{"compound": "Cd3VCl8", "space_group": "R-3m", "method": "hybrid DFT (HSE06)", "calculated direct band gap [eV]": 3.21}
{"compound": "C3H3NOS2", "space_group": "P21/c", "method": "hybrid DFT (HSE06)", "calculated direct band gap [eV]": 3.43, "calculated energy gap including spin-orbit interaction [eV]": 3.43}
{"compound": "FrZnCmSe3", "space_group": "Cmcm", "method": "hybrid DFT (HSE06)", "calculated direct band gap [eV]": 2.95, "calculated energy gap including spin-orbit interaction [eV]": 2.75}
{"compound": "Ba4BiAsI2", "space_group": "P2/m", "method": "hybrid DFT (HSE06)", "calculated direct band gap [eV]": 1.31, "calculated energy gap including spin-orbit interaction [eV]": 0.97, "calculated spin-orbit-corrected direct band-gap energy [eV]": 0.97}
{"compound": "CsSrNp2O7", "space_group": "P4/mmm", "method": "hybrid DFT (HSE06)", "calculated direct band gap [eV]": 2.32}
{"compound": "ThNBr", "space_group": "P4/nmm", "method": "hybrid DFT (HSE06)", "calculated direct band gap [eV]": 3.79, "calculated energy gap including spin-orbit interaction [eV]": 3.62, "calculated spin-orbit-corrected direct band-gap energy [eV]": 3.65}
{"compound": "C8H13NO3S", "space_group": "P2_1", "method": "r2SCAN+rVV10", "calculated direct band gap [eV]": 4.13}
{"compound": "LaCuOTe", "space_group": "P4/nmm", "method": "hybrid DFT (HSE06)", "calculated direct band gap [eV]": 2.21, "calculated energy gap including spin-orbit interaction [eV]": 1.98, "calculated spin-orbit-corrected direct band-gap energy [eV]": 1.98, "expt.": "band gap = 2.4 eV (powder, optical measurement), band gap = 2.3 eV (ZrCuSiAs type)"}